{"formula": "Hf2Zr3S10", "case": "sheet, -2.4% biaxial strain in its plane", "xc": "HSE06@PBE", "E_vac − E_CBM [eV]": 4.9}
{"formula": "ordered Sn0.5Si0.5", "sg": "Pmma", "xc": "PBE", "volume per atom [Å³ per atom]": 28}
{"formula": "ScYN2", "sg": "P-4m2", "xc": "r2SCAN", "conduction-band effective mass [m₀]": 0.77}
{"formula": "Fe3NiN", "sg": "Pm-3m", "xc": "PBEsol", "remark": "doubtful", "near-Fermi-level density of states (DOS, window half-width ≈ 0.2 eV) [states/eV per atom]": 1.053}
{"formula": "C3Si", "sg": "P-4m2", "xc": "LDA", "Debye characteristic temperature from elastic data [K]": 1502}
{"formula": "ordered MoSe0.5S1.5", "case": "atomically thin sheet, uniaxial strain εxx = +0.8%, x ∥ shortest lattice vector", "xc": "PBEsol", "E_vac − E_CBM [eV]": 4.1}
{"formula": "B2NP", "sg": "P-6m2", "xc": "rev-vdW-DF2", "formation energy [eV/atom]": 0.1}
{"formula": "FeI2", "case": "atomically thin sheet, under an in-plane biaxial strain of -2.4%", "xc": "SevenNet-l3i5 (machine-learned potential)", "strain energy [meV per atom]": -12.79, "mean in-plane stress (σxx + σyy)/2 (negative in compression) [N/m]": 1.597}
{"formula": "pyrite-type MgF2", "case": "under 10 GPa pressure", "xc": "HSE06", "calculated Eg^dir [eV]": 9.968, "experiment": "MgF2 (P42/mnm) at ambient pressure: band gap = 12.4 eV (reflectance)"}
{"formula": "ordered Hf0.5Zr0.5N", "sg": "Cm", "xc": "SevenNet-l3i5 (machine-learned potential)", "volume per atom [Å³ per atom]": 12}
{"formula": "WNbS2Se2", "case": "atomically thin sheet", "xc": "PBE+rVV10L", "work function φ [eV]": 5.6}
{"formula": "MgCdAs2O7", "sg": "C2", "xc": "PBEsol", "Cd-site bond length averaged over the 6 nearest neighbours [Å]": 2.248}
{"formula": "C", "case": "sheet, +4.8% uniaxial strain in its plane, at right angles to a shortest lattice vector", "xc": "PBEsol", "average nearest-neighbor distance [Å]": 1.434, "distance between the outermost atomic planes [Å]": 0.000, "shortest C nearest-neighbour distance [Å]": 1.434, "d_max from C to its first coordination shell [Å]": 1.481, "in-plane transverse strain [%]": -0.758}
{"formula": "MgCd2ZnO4", "sg": "Pm", "xc": "PBEsol", "formation energy [eV/atom]": -1.5}
{"formula": "ordered Sc0.25In0.75N", "sg": "Pm-3m", "case": "uniaxial [111] strain of -2.4%", "xc": "PET-MAD-S 1.6 (machine-learned potential)", "lowest zone-centre optic mode frequency (negative when imaginary) [cm^-1]": 129.6}
{"formula": "ordered W0.375Mo0.625N", "sg": "P-3m1", "case": "under 6 GPa pressure", "xc": "vdW-DF-C09", "volume per atom [Å³ per atom]": 10}